r2SCAN run on CaGeWO₆ (No. 163) finished: m* of holes parallel to the (001) plane = 5.6 mₑ, hole eff. mass (c direction) = 3.7 mₑ
r2SCAN run on IrTm₃ (No. 62) finished: interband part of Im ε(ω) at a photon energy of 3 eV = 13, interband part of Im ε(ω) at a photon energy of 5 eV = 6.5
r2SCAN run on InRh₂Ca₂ (No. 71) finished: interband part of Im ε(ω) at a photon energy of 0.5 eV = 35, interband part of Im ε(ω) at a photon energy of 0.75 eV = 31, interband part of Im ε(ω) at a photon energy of 1 eV = 22, interband part of Im ε(ω) at a photon energy of 1.25 eV = 25, interband part of Im ε(ω) at a photon energy of 1.5 eV = 19, interband part of Im ε(ω) at a photon energy of 2 eV = 13
r2SCAN+rVV10 run on C₁₃H₁₁ClO₃S (No. 2) finished: magnitude of e²qQ/h at the Cl site = 70.7 MHz, highest zero-field quadrupole resonance frequency of the Cl nuclei = 35.4 MHz
r2SCAN run on CuRh₅ (No. 8) finished: volume = 13.5 A^3/atom
r2SCAN run on Ba3AlSn3 (C2/m) (remark: metallic, and in good metals electrons carry most of the heat) finished: B/G ratio = 1.58, speed of sound (longitudinal) = 3.28 km/s, S-wave velocity VS = 1.92 km/s, mean sound speed = 2.13 km/s, Debye temp. = 192 K, glass limit of κ_lat = 0.36 W/m-K
r2SCAN run on Zn₂Ca₂BaSi₂ (No. 166) finished: ħω_p = 2.82 eV, RMS Fermi velocity = 4.48 ×10⁵ m/s, electrical resistivity times electron MFP = 28.6 ×10⁻¹⁶ Ω m², smallest principal plasma frequency = 1.32 eV, max. plasma freq. = 3.32 eV, resistivity–mean free path product along the best axis = 21.0 ×10⁻¹⁶ Ω m²
HSE06 run on U₂O₉P₂ (No. 64) finished: highest U on-site moment magnitude within atom-centered spheres = 1.60 μB
r2SCAN run on In₄PtPdBa₂ (No. 38) finished: orbital-resolved DOS at EF for Ba 5d (eV⁻¹ per Ba atom) = 0.36, orbital-resolved DOS at EF for Pd 4d (eV⁻¹ per Pd atom) = 0.15, orbital-resolved DOS at EF for Pt 5d (eV⁻¹ per Pt atom) = 0.20, orbital-resolved DOS at EF for In 5s (eV⁻¹ per In atom) = 0.054, orbital-resolved DOS at EF for In 5p (eV⁻¹ per In atom) = 0.44
r2SCAN run on GaCu₂Sc₈ (No. 12) finished: density of states at the Fermi level = 0.78 per eV per atom
r2SCAN run on PdK₂F₅ (No. 123) finished: calculated E_gap = 1.10 eV
r2SCAN run on Ir₃Rh (No. 65) finished: calculated E_gap = 0.00 eV
r2SCAN run on Ba2P2O7 (P1) finished: volume = 15.3 A^3/atom [experimental value: Ba2P2O7 (Pnma): volume = 16.36 Å³/atom (296 K, diffraction)]
r2SCAN run on Sc2IrGa6 (Cmmm) finished: interband part of Im ε(ω) at a photon energy of 0.5 eV = 48, interband part of Im ε(ω) at a photon energy of 0.75 eV = 41, interband part of Im ε(ω) at a photon energy of 1 eV = 36, interband part of Im ε(ω) at a photon energy of 1.25 eV = 30, interband part of Im ε(ω) at a photon energy of 1.5 eV = 26, interband part of Im ε(ω) at a photon energy of 2 eV = 19
r2SCAN+U run on Rb3PuO4(OH)2·H2O (P21/c) finished: average atomic basin volume of rubidium from Bader analysis = 25.7 Å^3, average atomic basin volume of plutonium from Bader analysis = 13.3 Å^3, average atomic basin volume of oxygen from Bader analysis = 17.0 Å^3, average atomic basin volume of hydrogen from Bader analysis = 1.9 Å^3
r2SCAN run on RhNa₂TeO₆ (No. 146) finished: Vzz(Rh) = -18.5 ×10²¹ V/m², rhodium electric field gradient (EFG) asymmetry parameter = 0.36, Vzz(Te) = 6.24 ×10²¹ V/m², tellurium electric field gradient (EFG) asymmetry parameter = 0.45